DFT results

Task: estimate the r2SCAN result for Li2MgSnS4 (#7).
Answer: computed band gap 3.05 eV

Q: What does PBE give for Ni9As (#2)?
A: The shear modulus is 66 GPa and the Young's modulus is 176 GPa.

Task: estimate the HSE06 result for LiAsSe2 (Cc).
Answer: computed band gap 1.28 eV
Experiment gives LiAsSe2 (Cc) a band gap of 1.06 eV (powder).

Q: What does r²SCAN+rVV10 give for Mn2CoH5 (#107)?
A: The largest altermagnetic splitting is 0.42 eV, the mean altermagnetic splitting is 0.125 eV and the lead of the best altermagnetic order over the best other is 38.0 meV per magnetic atom.